crystal	space group	theory	remark	atomic volume [Å³/atom]	expt.
BeCdSnO4	I-4	GGA-PBEsol	-	13.4	-
HfVNi4Si4	Cmmm	GGA-PBEsol	-	12.7	-
RbLaS2	R-3m	PBEsol+D3	-	29.6	volume 30.54 Å³/atom (293 K, diffraction)
CuZn	Pmmn	HSE	doubtful: it relaxed to a cell whose proportions differ from the given one's by over 8%	13.1	CuZn (Pm-3m): volume 12.77 Å³/atom (diffraction)